Volume: theory against experiment

C20H12F6O4 (P-1)
- calculated, r2SCAN+rVV10: 9.76 Å³/atom
- measured: 10.50 Å³/atom (203 K, diffraction)

C4H12AlF5N10 (Fdd2)
- calculated, r2SCAN+rVV10: 8.62 Å³/atom
- measured: 8.75 Å³/atom (293 K, diffraction)

Sc6AgTe2 (Pnma)
- calculated, r2SCAN: 23.57 Å³/atom
- measured: 23.34 Å³/atom (diffraction)

LuRhIn (Pnma)
- calculated, PBE: 20.78 Å³/atom
- calculated, r2SCAN: 20.26 Å³/atom
- measured: 20.16 Å³/atom (diffraction)

GdCu2Si2 (I4/mmm)
- calculated, r2SCAN: 15.77 Å³/atom
- calculated, PBEsol: 15.46 Å³/atom
- calculated, PBE: 16.05 Å³/atom
- measured: 15.37 Å³/atom (diffraction)

LiBaSbSe3 (Pbam)
- calculated, r2SCAN+rVV10: 29.28 Å³/atom
- measured: 29.05 Å³/atom (293 K, diffraction)

Ti2Se (Pnnm)
- calculated, r2SCAN: 16.22 Å³/atom
- calculated, r2SCAN+rVV10: 16.08 Å³/atom
- calculated, PBEsol: 15.74 Å³/atom
- measured: 16.46 Å³/atom (diffraction)

huntite-type SmFe3(BO3)4
- calculated, r2SCAN+U: 10.11 Å³/atom
- measured: 10.03 Å³/atom (293 K, diffraction)